SevenNet-l3i5 (machine-learned potential) run on NbTaC₂ (P4/mmm, No. 123) finished: elastic constant C44 = 117.5 GPa, Poisson's ratio (Hill average) = 0.277, longitudinal speed of sound in a polycrystal = 6.945 km/s, transverse speed of sound in a polycrystal = 3.857 km/s, elastic Debye temperature = 569.3 K
DFT-HSE06 run on GaAl₄BN₆ (P3m1, No. 156) finished: theoretical smallest direct gap = 4.774 eV
vdW-DF-C09 run on SnGe (Imm2, No. 44), under biaxial strain of -0.5% in the (001) plane finished: density of states within about 0.2 eV of the Fermi level = 0.053 states/eV per atom
DFT-PBE run on titanium nitride (TiN) (P6₃/mmc, No. 194) finished: volume = 9.7 Å³ per atom [measured: TiN (Fm-3m): volume = 9.49 Å³/atom (diffraction)]
DFT-r2SCAN run on thallium indium diselenide (TlInSe₂) (I4/mcm, No. 140) finished: elastic constant C33 = 81.05 GPa, elastic constant C44 = 11.74 GPa, Poisson's ratio (Hill average) = 0.286, longitudinal speed of sound in a polycrystal = 2.617 km/s, transverse speed of sound in a polycrystal = 1.433 km/s, elastic Debye temperature = 155.1 K [measured: C33 = 83.54 GPa (single crystal, ultrasonic pulse-echo overlap), C44 = 11.88 GPa (single crystal, ultrasonic pulse-echo overlap)]
DFT-PBEsol run on GaAl₃P₂As₂ (Pm, No. 6), +0.8% [001] uniaxial strain finished: theoretical smallest direct gap = 1.177 eV
PET-OMAD-S (machine-learned potential) run on Hf₂ZrO₆ (P-3m1, No. 164), at p = 5 GPa finished: volume = 10.5 Å³ per atom
DFT-PBEsol run on SnSi₂Ge₃ (P3m1, No. 156), under biaxial strain of +1% in the (0001) plane finished: volume = 23.9 Å³ per atom
PBE+D3(BJ) run on BiSbSeTe₂ (R3m, No. 160) finished: lattice constant a = 4.243 Å, lattice constant c = 29.54 Å, density = 7.193 g/cm³, mean distance to the nearest neighbour = 3.018 Å
rigid-ion Morse (force field) run on alpha-lithium aluminate, uniaxially strained by +2.4% along [1-100], zero transverse strain finished: energy relative to the unstrained cell = 5.753 meV/atom, uniaxial stress, positive in tension = 9.405 GPa
SevenNet-0 (machine-learned potential) run on Hf3ZrS8 (P-42m) finished: volume = 20.5 Å³ per atom
LDA+U run on 9R-barium manganite (R-3m, No. 166) (remark: not the ground state; doubtful: it includes the strain energy of another functional's geometry) finished: energy relative to the P63mc structure = -26.74 meV/atom
DFT-PBEsol run on wurtzite copper(I) chloride (remark: doubtful) finished: density = 4.466 g/cm³ [measured: CuCl (F-43m): density = 4.1 g/cm³]
DFT (LDA) run on cadmium chloride (CdCl₂) (R-3m, No. 166) finished: highest zone-centre vibration of the computed cell = 242.7 cm⁻¹
vdW-DF-cx run on Pd₂AuAg (C2/m, No. 12), at p = 5 GPa finished: volume = 15.4 Å³ per atom
SevenNet-l3i5 (machine-learned potential) run on Cs₂RbF₃ (I4/mmm, No. 139) (remark: without LO-TO splitting) finished: highest zone-center phonon frequency = 190 cm⁻¹
DFT-PBEsol run on BiNbO4 (Cmmm) (remark: without LO-TO splitting) finished: highest zone-center phonon frequency = 731 cm⁻¹ [measured: BiNbO4 (Pnna): highest zone-centre phonon = 894 cm⁻¹ (powder, Raman scattering at room temperature)]
DFT-PBEsol run on V₂Se₅ (I4/mmm, No. 139), at p = 3 GPa finished: change in volume = -6.368 %
PBE+D3(BJ) run on Zn₂SbBr (P3m1, No. 156) finished: lattice constant a = 4.399 Å, lattice constant c = 6.868 Å, density = 4.796 g/cm³, mean distance to the nearest neighbour = 2.604 Å, shortest distance from Br to its first shell of neighbours = 2.767 Å, longest distance from Br to its first shell of neighbours = 2.924 Å
CHGNet 0.3.0 (machine-learned potential) run on W₂MoSi₆ (C222, No. 21), +3% biaxial strain parallel to (001), zero out-of-plane strain finished: energy relative to the unstrained cell = 24.57 meV/atom, mean in-plane stress, positive in tension = 8.813 GPa
DFT-PBE run on fcc Fe (Fm-3m) (remark: not the ground state) finished: volume = 10.5 Å³ per atom [measured: volume = 11.58 Å³/atom (diffraction)]
SevenNet-l3i5 (machine-learned potential) run on Cs₂TlBiI₆ (Fm-3m, No. 225) finished: formation energy = -1.07 eV per atom
DFT-HSE06 run on WCrS₂Se₂ (P3m1, No. 156), under biaxial strain of -1% in the (0001) plane finished: theoretical band gap = 0.70 eV
DFT (LDA) run on WPCl (P-6m2, No. 187) (remark: doubtful: it includes the strain energy of another functional's geometry) finished: formation energy = -0.20 eV per atom